Computed values

HSE06 gives the (10$\bar{1}$0) Cd$_{3}$MgS$_{6}$Zn$_{2}$ surface in P31m (t$_{film}$ = 12.0 Å) a calculated band gap E$_{g}$ of 3.14 eV. HSE06 gives the (11-20) surface of RaPbTeO6 in P312 (5.5 Å film) a calculated band gap E$_{g}$ of 3.35 eV. HSE06@PBE gives CdCl$_{2}$ in R$\bar{3}$m a calculated band gap E$_{g}$ of 4.77 eV. In the lab, it shows a band gap of 6.4 eV (single crystal, near-normal-incidence reflectance). r²SCAN gives the (11$\bar{2}$0) O3-type CoNaO$_{2}$ surface (t$_{film}$ = 5.8 Å) (remark: doubtful: the run may have ended in a false, metastable or unconverged electronic or spin state) a calculated band gap E$_{g}$ of 0.16 eV. HSE06 gives the (001) NbNi$_{3}$ surface in Pmmn (t$_{film}$ = 9.0 Å) a calculated band gap E$_{g}$ of 0.00 eV. HSE06 gives the (001) BaPdSn surface in P2$_{1}$3 (t$_{film}$ = 10.6 Å) a calculated band gap E$_{g}$ of 0.00 eV. sX-LDA predicts that Pb2SnS3 in Imm2 has a calculated band gap E$_{g}$ of 0.21 eV. HSE06 gives Ba$_{2}$CoCu$_{2}$O$_{2}$SSe in Cmmm (remark: doubtful: the cells may be in different spin or electronic states, so their differences needn't come from the stated change) a calculated band gap E$_{g}$ of 1.08 eV. r²SCAN gives Al$_{6}$Nb$_{3}$Pt$_{6}$Ti in Pmm2 a calculated band gap E$_{g}$ of 0.00 eV. r²SCAN predicts that F$_{5}$K$_{2}$NaOTi in I4mm has a calculated band gap E$_{g}$ of 4.61 eV. PBEsol gives the (010) Al$_{4}$As$_{3}$InSb$_{2}$ surface in Cm (t$_{film}$ = 4.2 Å) a calculated band gap E$_{g}$ of 1.56 eV. HSE06 gives Pb$_{4}$S$_{2}$Se in C2/m a calculated band gap E$_{g}$ of 0.00 eV. HSE06 gives the (10-10) surface of YScIr in P-62m (18.3 Å film) a calculated band gap E$_{g}$ of 0.00 eV. r²SCAN+SOC predicts that the (010) Al$_{2}$AuTi$_{3}$ surface in Cmmm (t$_{film}$ = 11.7 Å) has a calculated band gap E$_{g}$ of 0.00 eV. BEEF-vdW predicts that the (11-20) surface of TiTaCN in R3m (7.7 Å film) has a calculated band gap E$_{g}$ of 0.00 eV. HSE06 gives As$_{2}$Ni$_{7}$Ta in I4/mmm a calculated band gap E$_{g}$ of 0.00 eV. PBEsol gives LaO$_{4}$Ta in I4$_{1}$/a a calculated band gap E$_{g}$ of 4.56 eV. TASK predicts that the (010) Pb$_{3}$Se$_{4}$Sn surface in C2/m (t$_{film}$ = 10.7 Å) has a calculated band gap E$_{g}$ of 0.58 eV. HSE06 predicts that the (110) Ta$_{4}$Ti$_{4}$W$_{3}$ surface in C2/m (t$_{film}$ = 13.4 Å) has a calculated band gap E$_{g}$ of 0.00 eV. HSE06 gives Pb$_{2}$SeSn$_{2}$Te$_{3}$ in Cm a calculated band gap E$_{g}$ of 0.73 eV. r²SCAN predicts that the (11$\bar{2}$0) CrCsTe$_{2}$ surface in R$\bar{3}$m (t$_{film}$ = 6.2 Å) has a calculated band gap E$_{g}$ of 0.00 eV. PBEsol gives the (11-20) surface of Ni2AuSn4 in R-3m (8.4 Å film) a calculated band gap E$_{g}$ of 0.00 eV. PBEsol gives the (100) surface of Hg3Zn2Te5 in C2 (15.0 Å film) a calculated band gap E$_{g}$ of 0.90 eV. HLE17 gives GeIn$_{2}$Te$_{4}$ in C2/m a calculated band gap E$_{g}$ of 0.00 eV.